First-principles data

[HSE06] VO5P (space group P-1, triclinic): calculated band gap Eg = 3.6 eV
[r2SCAN] Rb3Mo2Cl9 (rubidium molybdenum chloride) (space group R3m, rhombohedral): formation enthalpy = -1.7 eV/atom
[r2SCAN] PbCO3 (space group Cc): volume = 14 Å3/atom [measured: PbCO3 (Pnma): volume 13.54 Å³/atom (diffraction)]
[r2SCAN+rVV10] BaLaF5 (barium lanthanum fluoride) (space group C2/c, monoclinic): formation enthalpy = -4.4 eV/atom
[r2SCAN] SrAl2Si2 (strontium aluminum silicide) (space group I4/mmm, tetragonal): calculated band gap Eg = 0.0 eV
[HSE06] α-ReCsO4: calculated band gap Eg = 5.9 eV
[PBEsol] LiH6AsO6 (space group P31c, trigonal): formation enthalpy = -1.3 eV/atom
[PBE] tapiolite-(Mn) (Ta2MnO6): largest site-resolved magnetic moment = 4.03 Bohr magnetons, μ0M = 0.00 T, FM stabilisation energy against the most favourable competing order = -16 meV per magnetic atom